Computed values

Calculations on Sr₃ZnGa₃Si₂ [P6̄2m] with PBEsol+D3(BJ) yield a mean atomic volume of 21.5 Å3/atom.
With GGA-PBEsol, we obtain for Ta₄AuC₂S [P6̄m2] a mean atomic volume of 13.9 Å3/atom.
With r²SCAN, we obtain for Zn4STe3 [R3m] a mean atomic volume of 26.3 Å3/atom.
Calculations on HgP₂ [P6₃/mmc] (at 2 GPa) with HSE06+D3(BJ) yield a mean atomic volume of 19.8 Å3/atom.
Calculations on SnGeSi4 [P3m1] with DFT-LDA yield a mean atomic volume of 22.1 Å3/atom.
Calculations on NaGeN [P6₃mc] with r²SCAN yield a mean atomic volume of 14.1 Å3/atom.
Calculations on Pb3SeTe2 [Immm] with r²SCAN yield a mean atomic volume of 33.1 Å3/atom.
Calculations on InGaN₂ [I4̄2d] ((001) biaxial strain, ε = +1%) with GFN1-xTB (tight binding) yield a mean atomic volume of 14.9 Å3/atom.
Calculations on BaRhCu₂ [R3m] with PET-MAD-S 1.6 (machine-learned potential) yield a mean atomic volume of 21.5 Å3/atom.
With GGA-PBEsol, we obtain for LiBeAs [P4/nmm] a mean atomic volume of 14.1 Å3/atom. As measured, LiBeAs (P4/nmm) has a volume of 14.57 Å³/atom (diffraction).
Calculations on CsRbLi2Br2Cl2 [Amm2] with MS1 yield a mean atomic volume of 31.5 Å3/atom.
With SOGGA11, we obtain for InGaZnO4 [R3m] (+0.5% biaxial strain in the (10-10) plane) a mean atomic volume of 12.1 Å3/atom.
Calculations on AsSb₃Se₂Te₄ [R3m] with rVV10 yield a mean atomic volume of 31.0 Å3/atom.
Calculations on MnCo2Sn [Fm-3m] with PET-OMat-S (machine-learned potential) yield a mean atomic volume of 13.4 Å3/atom. In the lab, MnCo2Sn (Fm-3m) shows a volume of 13.57 Å³/atom (diffraction).
With optB88-vdW, we obtain for Cr₂Ir [Cmcm] a mean atomic volume of 12.7 Å3/atom.
With HSE, we obtain for AgGeSb [P2₁3] (remark: doubtful: this method may have relaxed the cell to another structure than the given one) a mean atomic volume of 23.6 Å3/atom.
With rev-vdW-DF2, we obtain for LaRu₂SiAs [I4mm] (at 2 GPa) a mean atomic volume of 18.0 Å3/atom.
Calculations on HfV3N4 [I4/mmm] with BEEF-vdW yield a mean atomic volume of 9.6 Å3/atom.
Calculations on Hg₃CdSe₂Te₂ [R3m] with DFT-LDA yield a mean atomic volume of 30.9 Å3/atom.
Calculations on Ga₂Al₂As₃Sb [Cmm2] (+1% strain applied along the [010] axis) with HSE yield a mean atomic volume of 24.6 Å3/atom.
Calculations on LaYPd₂ [P4/mmm] with PET-OMat-S (machine-learned potential) yield a mean atomic volume of 23.3 Å3/atom.
With GGA-PBEsol, we obtain for Ti₅TaSb₂ [P4̄m2] a mean atomic volume of 17.2 Å3/atom.
With vdW-DF3-opt1, we obtain for SiGe [P3m1] a mean atomic volume of 21.4 Å3/atom.
Calculations on AgCuSc₂Se₄ [I4̄2m] (+1.5% strain applied along the [001] axis) with PET-OMAD-S (machine-learned potential) yield a mean atomic volume of 25.0 Å3/atom.
Calculations on ScNbO₄ [Cmc2₁] ((001) biaxial strain, ε = +0.8%) with r²SCAN yield a mean atomic volume of 12.8 Å3/atom.
With r²SCAN, we obtain for BaSrO₂ [Pmma] a mean atomic volume of 18.9 Å3/atom.
Calculations on GaAlBiSb [Cc] with PET-OMat-S (machine-learned potential) yield a mean atomic volume of 31.8 Å3/atom.
Calculations on Ag₂VPO₆ [C2/m] ((010) biaxial strain, ε = -2%) with GGA-PBEsol yield a mean atomic volume of 11.9 Å3/atom. Experiment gives unstrained Ag2VPO6 (C2/m) a volume of 12.33 Å³/atom (diffraction).
Calculations on β-Si₃N₄ (-1.5% strain applied along the [112̄0] axis) with MS1 yield a mean atomic volume of 10.4 Å3/atom. Measurements on unstrained Si3N4 (P63/m) find a volume of 10.39 Å³/atom (150 K, diffraction).
With DFT-LDA, we obtain for CuPSe [Pnma] a mean atomic volume of 18.7 Å3/atom.
With DFT-LDA, we obtain for MgTiRhGa [F4̄3m] a mean atomic volume of 14.4 Å3/atom.
Calculations on chalcopyrite ZnSiAs₂ (at 2 GPa) with GGA-PBEsol yield a mean atomic volume of 20.8 Å3/atom.